Computed values

formula & space group & measured & method & volume [Å³/atom] \\
\hline
anatase-type SnO₂ & I4₁/amd & SnO2 (P42/mnm): volume 11.92 Å³/atom (diffraction) & SevenNet-0+D3(BJ) (machine-learned potential) & 14.0 \\
A-type La₂O₃ & - & La2O3 (Ia-3): volume 18.62 Å³/atom (diffraction) & r2SCAN meta-GGA & 16.4 \\
W3S4Se2 & Cm & - & PET-MAD-S 1.6+D3(BJ) (machine-learned potential) & 18.7 \\
copper scandium tungsten oxide CuScW₂O₈ & C2/c & - & GGA-PBEsol & 11.3 \\
ordered InSe₀.₅S₀.₅ & R3m & - & r2SCAN+D3(BJ) & 27.9 \\
ordered Sn₀.₅Ge₀.₅O₂ & C2 & - & GGA-PBE & 20.5 \\
monoclinic Ga₂O₃ & - & volume 10.44 Å³/atom (273 K, diffraction) & GGA-PBE & 11.0 \\
Ga₃SbS₄ & I4/mmm & - & GGA-PBEsol & 19.2 \\
Si3Ge & P-4m2 & - & DFT-LDA & 20.5 \\
aluminum gallium antimonide Al₅GaSb₆ & Cm & - & GGA-PBE & 30.2 \\
α-CaH₂ & - & volume 11.98 Å³/atom (diffraction) & r2SCAN+D4 & 11.7 \\
ordered Al₀.₅Ga₁.₅NP & P3m1 & - & GGA-PBEsol & 15.5 \\
ordered Sn₀.₅Si₄.₅C & Cm & - & r2SCAN meta-GGA & 16.8 \\
InGaO3 & Cm & InGaO3 (P63/mmc): volume 11.42 Å³/atom (diffraction) & GGA-PBEsol & 12.0 \\
manganese iridium silicide MnIrSi & Pnma & - & PET-OMat-S (machine-learned potential) & 14.0 \\
zirconium scandium ruthenium phosphide ZrSc₂Ru₃P₃ & Amm2 & - & MACE-MPA-0 (machine-learned potential) & 15.2 \\
Ba3SrF4Cl4 & I4mm & - & SevenNet-l3i5+D3(BJ) (machine-learned potential) & 22.6 \\
ordered Sr₀.₅Ca₀.₅Cd₂Sb₂ & C2/m & - & r2SCAN meta-GGA & 29.9 \\
ordered In₀.₅Ga₀.₅P₀.₅As₀.₅ & R3m & - & GGA-PBE & 25.1 \\
HfTaNbC3 & Imm2 & - & GGA-PBEsol & 11.3 \\
zirconium tin oxide Zr₃SnO₈ & I4̄2m & - & rigid-ion Morse (force field) & 11.1 \\
intermetallic Y₂Zn₁₇ & R3̄m & volume 16.07 Å³/atom (diffraction) & AM05 & 14.7 \\
ZrGeSi4N8 & Pm & - & PET-OMAD-S (machine-learned potential) & 11.8 \\
BaNiF4 & Cmc21 & volume 14.59 Å³/atom (296 K, diffraction) & GGA-PBEsol & 14.3 \\
niobium carbide Nb₂C & P3̄m1 & - & GGA-PBE & 14.2 \\
Hf4Nb2C3N3 & Pm & - & GGA-PBE & 11.8 \\
intermetallic CoNiCu & Imm2 & - & EAM (force field) & 11.3 \\
Ti₃GeO₈ & P2 & - & GGA-PBEsol & 9.9 \\
ZnO & F-43m & ZnO (P63mc): volume 11.90 Å³/atom (293 K, diffraction) & MACE-MPA-0 (machine-learned potential) & 12.4 \\
Pb2SSe & P4/nmm & - & PET-OMat-S (machine-learned potential) & 28.6 \\
intermetallic CoNi₂Cu & P4mm & - & EAM (force field) & 11.2 \\
LiMgAg2 & P4/mmm & - & PET-OMat-S (machine-learned potential) & 17.5 \\